{"formula": "AsOBr", "sg": "P4/nmm", "xc": "HSE06+D3(BJ)", "calculated VBM–CBM gap [eV]": 2.20}
{"formula": "orthorhombic SiO2 (silica)", "sg": "C2221", "xc": "hybrid DFT (HSE06)", "calculated VBM–CBM gap [eV]": 7.48, "measured": "SiO2 (amorphous, fused silica): band gap 9.0 eV (298 K)"}
{"formula": "vacancy-ordered double perovskite cesium tellurium chloride", "xc": "GLLB-SC", "calculated VBM–CBM gap [eV]": 4.36, "measured": "optical gap 2.51 eV (powder, optical absorption edge)"}
{"formula": "triclinic CaAl2Ga2O7", "sg": "P-1", "xc": "WC", "calculated VBM–CBM gap [eV]": 3.36}
{"formula": "tetragonal SrYNO", "sg": "P4/mmm", "xc": "hybrid DFT (HSE06)", "calculated VBM–CBM gap [eV]": 1.56}
{"formula": "CaV2Ga4", "sg": "I4/mmm", "xc": "AM05", "calculated VBM–CBM gap [eV]": 0.00}
{"formula": "trigonal Al2Ga2Sb3As", "sg": "P3m1", "xc": "HISS+SOC", "calculated VBM–CBM gap [eV]": 0.67}
{"formula": "monoclinic In3AlSbPAs2", "sg": "Cm", "xc": "hybrid DFT (HSE06)", "calculated VBM–CBM gap [eV]": 0.46}
{"formula": "monoclinic Sc5InN6", "sg": "P2/m", "xc": "B3LYP", "calculated VBM–CBM gap [eV]": 2.02}
{"formula": "cubic Mo6PtGa", "sg": "Pm-3", "xc": "PBEsol+DMFT", "calculated VBM–CBM gap [eV]": 0.00}
{"formula": "orthorhombic Ag2In", "sg": "Immm", "xc": "DFT (PBEsol)", "calculated VBM–CBM gap [eV]": 0.00}
{"formula": "trigonal ZrV2S4Se2", "sg": "P-3m1", "xc": "HISS", "calculated VBM–CBM gap [eV]": 0.00}
{"formula": "orthorhombic InAl4PAs4", "sg": "Imm2", "xc": "PBE0+SOC", "calculated VBM–CBM gap [eV]": 2.54}
{"formula": "tetragonal ordered Ta0.125Nb0.875", "sg": "P4/mmm", "case": "on the lattice of TaW7", "xc": "DFT (PBEsol)", "calculated VBM–CBM gap [eV]": 0.00}
{"formula": "trigonal Hf3V2CN4", "sg": "P3m1", "xc": "hybrid DFT (HSE06)", "calculated VBM–CBM gap [eV]": 0.00}
{"formula": "trigonal La3Sb2Se", "sg": "P-3m1", "xc": "TM", "calculated VBM–CBM gap [eV]": 0.00}